Crystal  Symmetry  System  observed  Method  Remark  Result
K2SbNbO6  Pmm2  -1% biaxial strain in the (100) plane  -  DFT (PBEsol)  -  longest Nb bond length in the first coordination shell 2.055 Å; ε_zz (z normal to the (100) plane) 0.390 %
In6Ag4Rb  P-6m2, No. 187  at 2 GPa  -  DFT (PBEsol)  -  density of states N(E) averaged over approximately E_F ± 0.4 eV 0.311 states/eV per atom
GeSi2C3  P3m1, No. 156  -  -  MACE-MPA-0 (machine-learned potential)  -  bulk elastic modulus 194 GPa
NiCu2Ag  P4/mmm  -  -  WC  -  heat of formation 0.16 eV/atom
ordered TaPtS2.5Se1.5  Pm, No. 6  -  -  SCAN  -  density of states N(E) averaged over approximately E_F ± 0.4 eV 0.217 states/eV per atom
GaFeO2Br2  -  two-dimensional structure  -  HSE06 hybrid DFT  doubtful  E_vac − E_VBM 7.63 eV
VBiS4  P-6m2, No. 187  -1.2% uniaxial strain along [1-100]  -  DFT-LDA  -  magnetic moment per atom 0.10 μ_B/atom
AsSbSTe2  Cm, No. 8  -  -  PET-OMAD-S (machine-learned potential)  -  heat of formation -0.08 eV/atom
B2 FeCo  Pm-3m  -  -  PET-OMat-S (machine-learned potential)  -  heat of formation -0.06 eV/atom
fcc elemental tin  -  -  Sn (tetragonal (white tin), I41/amd): Young's modulus 53 GPa; Sn (tetragonal, I41/amd): Poisson's ratio 0.33 (298 K); Sn (β (tetragonal), I41/amd): shear modulus 20.6 GPa  GFN1-xTB (tight binding)  -  Hill-averaged shear modulus G_H 66.85 GPa; modulus of elasticity (Hill average) 179.3 GPa; elastic tensor component C11 223.8 GPa; elastic tensor component C12 170.5 GPa; elastic tensor component C44 121.5 GPa; ν (Hill average) 0.341
In2V4O9  C2/m, No. 12  -  -  PBE+U  -  heat of formation -2.16 eV/atom
W  Im-3m  -  shear modulus 160.6 GPa (293 K), Young's modulus 407 GPa (wire), C11 501 GPa (cubic, single crystal, 293 K), C12 204 GPa (bcc, 298 K)  LAK  -  density of states N(E) averaged over approximately E_F ± 0.2 eV 0.349 states/eV per atom; average electron speed at the Fermi level 8.522 10⁵ m/s; Hill-averaged shear modulus G_H 150.9 GPa; modulus of elasticity (Hill average) 388.7 GPa; elastic tensor component C11 533.9 GPa; elastic tensor component C12 192.0 GPa
monoclinic caesium dihydrogen phosphate  P21/m, No. 11  -4.5% uniaxial strain along [001], other dimensions held  unstrained CsH2PO4 (P21): highest zone-centre phonon 2680 cm⁻¹ (80 K, Raman)  r2SCAN meta-GGA  without LO-TO splitting  top zone-centre optical mode 2915 cm^-1
ordered CuAlSe1.5Te0.5  C2, No. 5  +1.6% uniaxial strain along [100]  -  PET-OMAD-S (machine-learned potential)  -  strain energy 1.032 meV per atom; uniaxial stress σ (positive in tension) 0.922 GPa
TiAl  P-6m2  -1% biaxial strain in the (0001) plane  -  MACE-MPA-0 (machine-learned potential)  -  lowest zone-center optical phonon frequency (negative if imaginary) 157.1 cm^-1
orthorhombic tridymite (silicon(IV) oxide)  C2221, No. 20  -  SiO2 (cristobalite): formation enthalpy -909.5 kJ/mol (298 K)  DFT (PBE)  -  heat of formation -2.81 eV/atom
ordered Mg0.375Cd0.625Te  Pm, No. 6  -  -  DFT (PBE)  -  calculated direct gap E_g,dir 1.128 eV
W3Ag  R-3m  -  -  EAM (force field)  -  elastic tensor component C44 99.81 GPa; ν (Hill average) 0.312; polycrystalline P-wave velocity 4.981 km/s; v_t (polycrystal) 2.605 km/s; elastic Debye temperature θ_D 340.0 K
In2Ag3Zr3  Pmm2, No. 25  -  -  PET-OMat-S (machine-learned potential)  doubtful: it relaxed to a cell whose proportions differ from the given one's by over 8%  bulk elastic modulus 80 GPa
In6PAs5  Cm, No. 8  -1.5% biaxial strain in the (100) plane  -  GFN1-xTB (tight binding)  -  V/N 27.6 A^3/atom
3C-carborundum  -  +4.5% biaxial strain in the (001) plane, other dimensions held  unstrained SiC (3C, F-43m): smallest direct gap 6.0 eV (298 K)  DFT-LDA  -  calculated direct gap E_g,dir 4.354 eV
MoO2  P42nm  on the lattice of MnO2  -  DFT (PBE)  -  density of states N(E) averaged over approximately E_F ± 0.4 eV 0.595 states/eV per atom
ScTaGe4  F222  -  -  vdW-DF-cx  -  density of states N(E) averaged over approximately E_F ± 0.2 eV 0.350 states/eV per atom
lead(II) zirconate (PbZrO3)  Amm2, No. 38  at 1.5 GPa  PbZrO3 (Amm2) at ambient pressure: volume 14.36 Å³/atom (diffraction)  DFT-LDA  -  V/N 14.0 A^3/atom